Compound, Space group, Case, Method, Remark, Result, expt.
Ge6SSe3Te2, C2/m, -, PET-OMat-S (machine-learned potential), -, lowest optical phonon at the zone centre (negative if imaginary) -123.5 cm⁻¹, -
AlTaS₂Se₂, #6, -, r2SCAN+D3(BJ), -, mean distance from the Al site to its 5 nearest neighbours 2.461 Å, -
hafnium disulfide, #164, on the lattice of HfSe2, hybrid DFT (HSE06), -, calculated smallest direct gap 2.875 eV, -
Pb₃HfZrTiO₉, #156, +2% biaxial strain in the (0001) plane, DFT (r2SCAN), -, calculated smallest direct gap 3.133 eV, -
FePb₂TaO₆, #51, -, DFT (LDA), not the ground state; doubtful: it includes the strain energy of another functional's geometry, energy relative to the C2/m order 4.939 meV/atom, -
YSc₂GaN₄, #139, on the lattice of YSc2InN4, PET-OMat-S (machine-learned potential), -, lowest optical phonon at the zone centre (negative if imaginary) -171.0 cm⁻¹, -
alpha-beryllium oxide, -, +2.4% biaxial strain in the (0001) plane, Tersoff (force field), -, "energy relative to the unstrained cell 13.88 meV/atom; mean in-plane stress, positive in tension 11.98 GPa", -
Ge₇C, #156, -, MACE-MPA-0 (machine-learned potential), -, volume 20.7 Å³ per atom, -
MnFe, #123, "+2.4% uniaxial strain along [001], other dimensions held", DFT-PBE, doubtful, calculated band gap 0.00 eV, -
TaVSe₅, #107, at 4 GPa, SCAN, -, density of states within about 0.2 eV of the Fermi level 0.569 states/eV per atom, -
cubic Laves phase NaPt₂, -, at 2.5 GPa, MACE-MPA-0 (machine-learned potential), -, volume 17.5 Å³ per atom, NaPt2 (Fd-3m) at ambient pressure: volume 17.45 Å³/atom (diffraction)
ordered Cd₀.₅Zn₀.₅ClBr, #8, +3% biaxial strain in the (100) plane, PBE+D3(BJ), -, electron effective mass 0.31 electron masses, -
InGaS2, P-6m2, "-2.25% uniaxial strain along [1-100], other dimensions held", PBE+D3(BJ), -, electron effective mass 0.17 electron masses, -
ScGe₂SbS₅, #156, -, DFT (LDA), -, formation energy -0.81 eV per atom, -
GePbCSn, #156, +1.5% biaxial strain in the (0001) plane, DFT-PBEsol, -, calculated band gap 0.00 eV, -
L12 ScPt3, Pm-3m, -, DFT-PBEsol, -, elastic constant C44 134.8 GPa; Poisson's ratio (Hill average) 0.294; longitudinal speed of sound in a polycrystal 4.701 km/s; transverse speed of sound in a polycrystal 2.537 km/s; elastic Debye temperature 338.7 K, -
tetragonal perovskite barium titanate, -, -1% biaxial strain in the (001) plane, PET-OMat-S (machine-learned potential), -, lowest optical phonon at the zone centre (negative if imaginary) -27.05 cm⁻¹, -
wurtzite Si₀.₅Ge₀.₅, #186, +2% uniaxial strain along [1-100], DFT (r2SCAN), -, lowest optical phonon at the zone centre (negative if imaginary) 75.82 cm⁻¹, -
ordered Ba₀.₅Sr₀.₅TiO₃, #123, -, DFT (r2SCAN), -, calculated band gap 2.19 eV, "Ba0.5Sr0.5TiO3 (alloy, Pm-3m): optical gap 3.2 eV (film, spin-coated at 8000 rpm on Si(100), annealed 850 C, reflectance Tauc plot)"
vanadium disulfide, -, sheet, PBE+U, -, largest spin moment on one atom 1.100 μB, -
Rb₃CoNiO₄, #63, -, PBE+U, -, volume 18.5 Å³ per atom, -
MgScGaO₄, #160, "+1% uniaxial strain along [0001], other dimensions held", DFT-PBEsol, -, "energy relative to the unstrained cell 0.680 meV/atom; uniaxial stress, positive in tension 2.349 GPa", -
In₃Cu₅O₄, #8, at 2.5 GPa, DFT-PBE, -, volume 15.9 Å³ per atom, -
SnZrSSe₃, -, sheet, DFT (r2SCAN), -, mean distance to the nearest neighbour 2.605 Å; height between the outermost atoms 3.107 Å; lattice constant a 3.767 Å; lattice constant b 6.703 Å; mean distance from the Zr site to its 6 nearest neighbours 2.677 Å, -